Computed values

| formula | symmetry | system | measured | method | remark | result |
|---|---|---|---|---|---|---|
| GaNbCo<sub>2</sub> | Fm-3m | double counting: fixed, kelvin: 600 | - | r2SCAN+DMFT at 600 K with a fixed double counting, paramagnetic | - | E<sub>g</sub> (DMFT, paramagnetic) 0.0 eV |
| In<sub>6</sub>NaSb<sub>6</sub> | R-3m | - | - | r2SCAN+rVV10 | - | formation enthalpy -0.2 eV/atom |
| beta-Hg2MoO4 | P21/c | - | - | r2SCAN+rVV10 | - | bulk elastic modulus 37 GPa |
| Cu<sub>2</sub>TiScAs<sub>3</sub>(0001) surface | R3m | - | - | r²SCAN | - | E<sub>surf</sub> 0.7 J/m2 |
| InRbSe<sub>2</sub> | C2/c | - | - | r²SCAN | - | net magnetization 0.0 Bohr magnetons per atom |
| PbTiB | Cmmm | - | - | r²SCAN | - | calculated density 8.65 g cm⁻³; atomisation energy per atom 5.04 eV/atom; Fermi-level density of states 0.343 per eV per atom |
| Ni<sub>6</sub>MoSi(111) surface | Fm-3m | - | - | r²SCAN | - | E<sub>surf</sub> 1.9 J/m2 |
| AgLi<sub>2</sub>Sb | F-43m | - | - | r2SCAN+rVV10 | - | formation enthalpy -0.5 eV/atom |
| MgBeTe2 | Pca21 | - | - | r2SCAN+rVV10 | - | shear modulus 23 GPa; elastic modulus 58 GPa |
| Ni7Al | Fm-3m | (110) surface | - | r²SCAN | - | E<sub>surf</sub> 2.4 J/m2 |
| FeNi3 | P4/mmm | - | - | r²SCAN | - | average surface energy of the equilibrium crystal shape 2.33 J/m2; degree of flatness of the equilibrium particle shape 1; elongation of the equilibrium crystal habit 1.01; ECS sphericity 0.95; nanoparticle formation energy (size 5 nm) 0.156 eV/atom |
| Ta<sub>2</sub>Ti<sub>4</sub>C<sub>4</sub>As<sub>3</sub> | P-6m2 | - | - | r²SCAN | - | calculated density 7.43 g cm⁻³; ΔE vs. competing phases 57 meV/atom; atomisation energy per atom 6.50 eV/atom; Fermi-level density of states 0.33 per eV per atom |
| Y2MnOs3 | P63/mmc | neutral Y vacancy, Y-rich | - | r²SCAN | - | defect formation enthalpy ΔH<sub>f</sub> 3.2 eV |
| NiB | Pnma | (210) surface | - | the study of adsorption in HSE06 (starting from r2SCAN's structures) | - | HSE06-calculated hydrogen adsorption energy ΔE_H -0.41 eV; CO adsorption energy (HSE06) -1.18 eV; difference in adsorption energy (H minus CO) at the HSE06 level 0.77 eV |
| SrNdGaO4 | Pnma | - | - | HSE06 | 4f levels left out | calculated electronic band gap 4.9 eV |
| AgAl5Te2Se6 | C2 | - | - | r2SCAN+rVV10 | - | calculated density 4.41 g cm⁻³; ΔE vs. competing phases 36 meV/atom; atomisation energy per atom 3.87 eV/atom |
| AlZn<sub>12</sub>Mg<sub>3</sub>OF<sub>31</sub> | Cm | - | - | HSE06 | - | calculated electronic band gap 4.9 eV |
| Ag<sub>2</sub>BaGeS<sub>4</sub> | I-42m | - | optical gap = 2.02 eV (at room temperature, by diffuse reflectance, on a polycrystalline sample), density = 4.898 g/cm³ (tetragonal, calculated from X-ray cell) | r2SCANh | - | calculated minimum direct energy gap 2.15 eV; calculated E<sub>g</sub> (with SOC) 1.69 eV; calculated density 4.85 g cm⁻³; ΔE vs. competing phases -41 meV/atom |
| GdGe39SbTe8Se31 | P1 | - | - | HSE06 | - | calculated electronic band gap 1.1 eV |
| Pt<sub>2</sub>CoO(100) surface | C2/m | - | - | r²SCAN | - | E<sub>surf</sub> 1.0 J/m2 |
| half-Heusler TiIrAs | F-43m | (110) surface | - | r²SCAN | - | H<sub>2</sub> adsorption energy ΔE<sub>ads</sub> in the molecular state from r2SCAN -0.36 eV |
| Sr2Th3Ge3C | P63/mcm | (10-11) surface | - | r²SCAN | - | E<sub>surf</sub> 1.0 J/m2 |
| ZrTmRbSe<sub>4</sub> | P-1 | - | - | r2SCAN+rVV10 | - | shear modulus 17 GPa; elastic modulus 43 GPa |
| CuLi<sub>4</sub>NaSb<sub>2</sub> | R3m | - | - | r²SCAN | - | net magnetization 0.0 Bohr magnetons per atom |
| Bi<sub>4</sub>GaGe<sub>4</sub>O<sub>18</sub>As | P1 | - | - | r2SCANh | - | net magnetization 0.0 Bohr magnetons per atom |
| Ba3BeO4 | R-3c | - | - | SCAN | - | calculated minimum direct energy gap 3.35 eV |
| Sc2CO | R-3m | - | - | the study of doping limits (r2SCAN, against HSE06's band edges) | - | n-type Fermi-level limit below E<sub>C</sub> -0.84 eV; p-type dopability limit above the valence band edge 0.40 eV; lower of the n-type and p-type doping limits -0.84 eV |
| Sb<sub>2</sub>OSe<sub>2</sub> | C2/m | V<sub>Se</sub> | - | the study of a defect in HSE06 (with r2SCAN+rVV10's lattice and size correction) | - | depth of the deepest anion vacancy level from the nearest band edge (HSE06) 0.45 eV; E<sub>C</sub> − E<sub>D</sub> (HSE06) 0.45 eV |
| NaZr2N3 | P63/mmc | compare: structure | - | BEEF-vdW against the same structure relaxed again | - | BEEF-vdW energy relative to the lower-energy structure reported in its trial 8 meV/atom |
| MoBi<sub>22</sub>YAs<sub>8</sub>Se<sub>24</sub> | P1 | - | - | HSE06 | - | calculated electronic band gap 0.8 eV |
| V<sub>2</sub>Al<sub>6</sub>ScBe<sub>2</sub>CsO<sub>18</sub> | R-3m | - | - | r²SCAN | - | bulk elastic modulus 59 GPa |
| Ti<sub>3</sub>O<sub>3</sub>N<sub>2</sub> | C2/m | - | - | HSE06 | - | formation enthalpy -2.5 eV/atom |